At the the learned potential PET-MAD, at its own relaxed structure and not DFT's level, Al9O8 (C2/m) shows a MLIP-relaxed volume of 14.03 Å3/atom, a ML-potential energy of formation for structures optimised with the same potential of -2.417 eV/atom and a machine-learned force field energy above the hull of competing phases at MLFF-optimised geometries of 175 meV per atom.

At the the learned potential PET-MAD, at its own relaxed structure and not DFT's level, AgAl (Pmmn) shows a MLIP-relaxed volume of 16.46 Å3/atom, a ML-potential energy of formation for structures optimised with the same potential of -0.028 eV/atom and a machine-learned force field energy above the hull of competing phases at MLFF-optimised geometries of 18 meV per atom. Measurements on AgAl (R-3m) find a volume of 17.18 Å³/atom (diffraction).

At the the learned potential PET-MAD, at its own relaxed structure and not DFT's level, orthorhombic Na2Pb (Cmcm, no. 63) shows a MLIP-relaxed volume of 27.76 Å3/atom, a ML-potential energy of formation for structures optimised with the same potential of -0.249 eV/atom and a machine-learned force field energy above the hull of competing phases at MLFF-optimised geometries of 14 meV per atom.

According to the learned potential PET-MAD, at its own relaxed structure and not DFT's, trigonal Ti5Zn5Sn8 (P3, no. 143) has a MLIP-relaxed volume of 22.83 Å3/atom, a ML-potential energy of formation for structures optimised with the same potential of -0.095 eV/atom and a machine-learned force field energy above the hull of competing phases at MLFF-optimised geometries of 149 meV per atom.

According to the learned potential PET-MAD, at its own relaxed structure and not DFT's, hexagonal Al2C (P6_3/mmc, no. 194) has a MLIP-relaxed volume of 13.46 Å3/atom, a ML-potential energy of formation for structures optimised with the same potential of -0.044 eV/atom and a machine-learned force field energy above the hull of competing phases at MLFF-optimised geometries of 115 meV per atom.

According to the learned potential PET-MAD, at its own relaxed structure and not DFT's, monoclinic ZnPtS2 (P2, no. 3) has a MLIP-relaxed volume of 19.54 Å3/atom, a ML-potential energy of formation for structures optimised with the same potential of -0.623 eV/atom and a machine-learned force field energy above the hull of competing phases at MLFF-optimised geometries of 145 meV per atom.

At the the learned potential PET-MAD, at its own relaxed structure and not DFT's level, Ba5As3O12F (P63/m) shows a MLIP-relaxed volume of 17.69 Å3/atom, a ML-potential energy of formation for structures optimised with the same potential of -2.661 eV/atom and a machine-learned force field energy above the hull of competing phases at MLFF-optimised geometries of -2 meV per atom.

According to the learned potential PET-OMATPES, at its own relaxed structure and not DFT's, monoclinic CeNb2Sb4 (P2_1/m, no. 11) has a MLIP-relaxed volume of 25.58 Å3/atom, a ML-potential energy of formation for structures optimised with the same potential of -0.506 eV/atom and a machine-learned force field energy above the hull of competing phases at MLFF-optimised geometries of 139 meV per atom.